Calculated properties

CaF4Mg in P4/mmm (+2% biaxial strain in the (100) plane) was studied in GLLB-SC, where its computed lowest direct band-gap energy E_dir equals 11.60 eV.

Within r2SCAN, ordered CdS0.75Te0.25 in P3m1 (-1.2% biaxial strain in the (0001) plane) is found to have a strain energy per atom of 2.526 meV per atom and a mean in-plane stress (negative in compression) of -1.079 GPa.

Within PET-MAD-S 1.6 (machine-learned potential), α-germanium(II) telluride is found to have a volume per atom of 27.8 Å³ per atom. Experimentally, GeTe (Fm-3m) has a volume of 27.16 Å³/atom (diffraction).

Ca3PSb in Pmm2 (-2.25% biaxial strain in the (010) plane, other dimensions held) was studied in GW (G0W0 from PBE), where its computed electronic band gap equals 0.84 eV.

Au8Sb3As in P4mm was studied in PBEsol, where its D_calc equals 14.17 g cm⁻³, its mean NN distance equals 2.770 Å, its a equals 3.994 Å, its c-axis length equals 14.81 Å and its avg. 1NN shell distance (Au site) equals 2.939 Å.

Al3InN4 in Pm-3m (on the lattice of Sc3InN4) was studied in WC, where its computed lowest direct band-gap energy E_dir equals 1.690 eV.

Ag2PbAsI in P3m1 was studied in MACE-MPA-0 (machine-learned potential), where its bulk modulus B0 equals 29 GPa.

ordered RbSrCl1.5I1.5 in Pmmm was studied in WC, where its computed lowest direct band-gap energy E_dir equals 3.742 eV.

Within PBEsol, NbO6Rb2Sb in Fm-3m is found to have a minimum optical phonon frequency ω_min at the Γ point (imaginary modes negative) of 142.8 cm-1, a direction-averaged optical dielectric constant of 5.166, a direction-averaged n(0) of 2.273 and a signed birefringence (nε − nω) of 0.000.

NiCoIn in P63/mmc was studied in PBE, where its volume per atom equals 14.1 Å³ per atom.

Within PET-OMat-S (machine-learned potential), ScAlN2 in Pmmn is found to have a formation energy per atom of -1.54 eV per atom.

Within PBE, Co3FeMnPd3 in P4mm (+0.8% biaxial strain in the (001) plane) is found to have a net spin moment of 1.61 Bohr magnetons per atom.

Sc2TaNbO8 in C2 was studied in r2SCAN, where its electron effective mass equals 2.23 m_0.

Within PBE, cinnabar-type cadmium(II) telluride (+3% biaxial strain in the (10-10) plane, other dimensions held) is found to have a mean NN distance of 2.937 Å, a minimum distance from Te to its nearest neighbors of 2.936 Å and a longest Te–X distance (X = first-shell neighbor) of 2.958 Å.

Within vdW-DF-C09, dilithium oxide in Pn-3m is found to have a volume per atom of 12.5 Å³ per atom. Experiment gives Li2O (Fm-3m) a volume of 8.19 Å³/atom (diffraction).

ordered PtNiSi0.5Ge1.5 in Pm (+0.5% uniaxial strain along [001]) was studied in PBEsol, where its volume per atom equals 14.4 Å³ per atom.

C3Ge2Si4Ta in P3m1 (at 0.5 GPa) was studied in rVV10, where its electronic density of states near the Fermi level (within about 0.2 eV) equals 0.294 states/eV per atom.

Pb2SbTaO6 in P4/mmm (at 8 GPa) was studied in PBE, where its volume per atom equals 13.9 Å³ per atom.

Within HSE06, Al5B3N8 in Pm is found to have a computed lowest direct band-gap energy E_dir of 5.157 eV.

Within PBEsol, CoHf4Ir3Sb4 in P-43m (+3% uniaxial strain along [111], other dimensions held) is found to have a harmonic mean of the directional hole effective masses of 0.318 m_0, a strain energy per atom of 14.12 meV per atom and an applied uniaxial stress (σ > 0 for tension) of 7.433 GPa.

Within r²SCAN+D3(BJ), AlAsB3N3 in Pmm2 is found to have a volume per atom of 11.9 Å³ per atom.

BiBr3Mg2Pb in P4/mmm was studied in PBE, where its formation energy per atom equals -0.85 eV per atom.

Within r²SCAN+D3(BJ), Hf2ZrTiS2Se6 in Cm is found to have a computed lowest direct band-gap energy E_dir of 0.251 eV.

Within r2SCAN, Zr3CN2 in C2/m (C2/m order with 44% unlike pairs) is found to have a computed electronic band gap of 0.00 eV.

CdCoO4Pb2 in P4/mmm was studied in PBEsol (remark: doubtful), where its volume per atom equals 15.1 Å³ per atom.

AsPSb2 in P213 was studied in PET-OMAD-S (machine-learned potential), where its formation energy per atom equals 0.30 eV per atom.

Within PBE, Mn3P3Zr2 in Ama2 is found to have a largest on-site spin moment of 2.810 Bohr magnetons.

Within PET-OMat-S (machine-learned potential), 3C-gallium monophosphide is found to have a G_Hill of 49.92 GPa, a Young's modulus (Voigt–Reuss–Hill average) of 122.6 GPa, a stiffness matrix element C11 of 122.1 GPa, a stiffness matrix element C12 of 51.54 GPa, a stiffness matrix element C44 of 63.02 GPa and an isotropic Poisson ratio (VRH) of 0.228. In the lab, it shows a shear modulus of 58 GPa (zincblende, isotropic polycrystal average), a Young's modulus of 142 GPa, a C11 of 140.5 GPa (cubic), a C12 of 62 GPa, a C44 of 70.47 GPa (single crystal, 300 K) and a Poisson's ratio of 0.305 (298 K).

MoNbS2Se2 in P-6m2 was studied in r2SCAN, where its electronic density of states near the Fermi level (within about 0.2 eV) equals 0.479 states/eV per atom.

Within RPBE, Nb7Co6 in R-3m is found to have an electronic density of states near the Fermi level (within about 0.4 eV) of 1.161 states/eV per atom.

Within PBE+D3(BJ), ordered Mo0.5W0.5SSe in P-6m2 (+1.5% biaxial strain in the (0001) plane, other dimensions held) is found to have an electron effective mass of 0.42 m_0.

Within PBEsol, a sheet of CoPd5Br2 is found to have an a of 3.872 Å, a mean NN distance of 2.643 Å and an out-of-plane distance between the outermost atoms of 7.236 Å.